Task: estimate the Boltzmann equation in r²SCAN+rVV10 result for the potassium vanadium oxide KVO₃ in Pbcm (temperature: 300).
Answer: r²SCAN+rVV10 κl,avg at T = 300 K 1.54 W/m-K, 300 K lattice thermal conductivity (LTC) in the lowest-κ direction from r2SCAN Boltzmann transport calculations 0.95 W/m-K, r2SCAN Boltzmann-transport lattice thermal conductivity anisotropy (highest/lowest direction) at 300 K 2.25, average frequency-normalised phonon linewidth at 300 K (Boltzmann transport, r2SCAN) 6.82 % and off-diagonal share of the lattice thermal conductivity at 300 K from r2SCAN Boltzmann transport 24.21 %

Q: What does a switching path (energies and Berry phases in r²SCAN+U) give for the sodium titanium molybdenum oxide Na₂TiMoO₆ in R3?
A: The ideal polarisation reversal field is 4.7 MV/cm.

Task: estimate the HSE06 result for ZnGeAs₂ in P4̄2c.
Answer: calculated smallest direct gap 0.47 eV, ρ 5.25 g cm⁻³ and formation energy ΔEcp relative to the most competing phases 16 meV atom⁻¹
In experiments on ZnGeAs2 (I-42d), the density is 5.26 g/cm³ (298 K, pycnometry). In experiments on ZnGeAs2 (chalcopyrite, I-42d), the band gap is 1.15 eV (300 K).

Task: estimate the r2SCAN result for a (310)-oriented surface of Zn₃Si₂O₇ in C222₁.
Answer: E_surf 0.78 J m-2

Task: estimate the r2SCAN result for PaO₂Br in Cmcm.
Answer: magnetic moment 0.00 μ_B/atom

Q: What does r2SCAN give for SrCa₄Ir intermetallic in I4/m?
A: The atomic volume is 39.4 A^3/atom.

Q: What does r²SCAN+U give for MgGeO₃ in P6₃/mmc (no spin)?
A: The atomic volume is 10.4 A^3/atom.
Experimentally, MgGeO3 (C2/c) has a volume of 10.88 Å³/atom (293 K, diffraction).

Task: estimate the HSE06 result for the tin selenide SnSe in Pnnm.
Answer: calculated band gap Eg 0.69 eV
Experiment gives SnSe (B29, Pnma) a band gap of 0.88 eV.

Q: What does r²SCAN+rVV10 give for the strontium zinc arsenide Sr₂ZnAs₂ in Ibam?
A: The atomic volume is 26.6 A^3/atom.

Q: What does r²SCAN+rVV10 give for a (013)-oriented surface of Cs₃SbTe₄ in Pnma?
A: The E_surf is 0.24 J m-2.

Q: What does r²SCAN+U give for the iron oxide Fe₅O₆ in Cmc2₁?
A: The atomic volume is 10.2 A^3/atom.

Q: What does r2SCAN give for AlSiCN in R3m (temperature: 300, grain: 20)?
A: The lattice thermal conductivity along the c axis at 300 K (BTE, r2SCAN) is 220.38 W/m-K.

Task: estimate the AMSET without the carriers' screening of phonons (r²SCAN's bands fitted to HSE06's, with spin-orbit coupling) result for the gold aluminum tin telluride AuAlSnTe₄ in I4̄ (temperature: 600, bands: hse06, carriers: holes, doping: 19).
Answer: AMSET-calculated hole mobility μh at 600 K 43 cm² V⁻¹ s⁻¹, hole drift mobility along the second-best axis at T = 600 K from AMSET 42 cm² V⁻¹ s⁻¹, Fröhlich scattering fraction for holes in the impurity-free crystal at 600 K 89 %, polar optical phonon scattering rate of holes in the pure crystal at 600 K 60.5 per ps, hole mobility at p = 10¹⁹ cm⁻³ and 600 K (AMSET) 36 cm² V⁻¹ s⁻¹ and p-type conductivity at p = 10¹⁹ cm⁻³ and 600 K (AMSET) 57 S/cm

Q: What does r²SCAN+rVV10 give for the beryllium aluminum boride BeAlB in F4̄3m?
A: The magnetic moment is 0.00 μ_B/atom.

Task: estimate the r2SCAN result for Zr₅BC₄ in I4/m (spin-orbit: if heavy).
Answer: r2SCAN electron-phonon resistivity at 300 K in the lowest-resistivity direction, including any SOC correction 10.55 μΩ-cm, maximum-to-minimum directional resistivity ratio from r2SCAN with any spin-orbit coupling correction 1.14, r2SCAN Ziman electron-phonon resistivity at 77 K, SOC-corrected where applicable 0.61 μΩ-cm, temperature coefficient of resistivity (TCR) due to electron-phonon scattering at 300 K 0.504 % per K, r2SCAN Drude scattering time τ of electrons at 300 K, including any SOC correction 22.6 fs and plasma frequency ωp (r²SCAN, with any spin-orbit correction) 4.33 eV

Task: estimate the r²SCAN, from the optical spectrum result for ZnAl intermetallic in I4₁md.
Answer: plasma frequency ωp of the free electrons 8.59 eV

Task: estimate the r2SCAN result for a (112̄0)-oriented surface of tuite (Ca₃P₂O₈).
Answer: E_surf 0.86 J m-2

Q: What does HSE06 give for Ca₆C₃N₂ in Ibca?
A: The ΔHf is -0.18 eV/atom.

Task: estimate the r²SCAN+rVV10 result for a (100)-oriented surface of thallium vanadium oxide TlV₃O₉ in Cc.
Answer: E_surf 0.66 J m-2

Task: estimate the HSE06, intrinsic part, bands filled at 300 K result for BiSbPo in P3m1.
Answer: spin Hall conductivity (HSE06) 1042 ħ/e S/cm and HSE06 spin Hall conductivity with spin polarization parallel to the spin current 43 ħ/e S/cm

Q: What does r²SCAN, from the Fermi surface give for the beryllium silicide Be₄Si in I4/m?
A: The average plasma frequency is 10.39 eV.

Q: What does r²SCAN+rVV10 give for the (001) surface of PdAu3S8 in P2/m?
A: The E_surf is 0.27 J m-2.

Q: What does r2SCAN give for half-Heusler HfCoSb in F-43m (temperature: 300)?
A: The lattice thermal conductivity along the c axis at 300 K (BTE, r2SCAN) is 22.25 W/m-K.
Experiment gives it a thermal conductivity of 17 W/(m K) (300 K).

Q: What does r²SCAN+rVV10 give for the cesium gadolinium silver sulfide CsGd₂AgS₄ in Cmcm?
A: The calculated band gap Eg is 1.71 eV.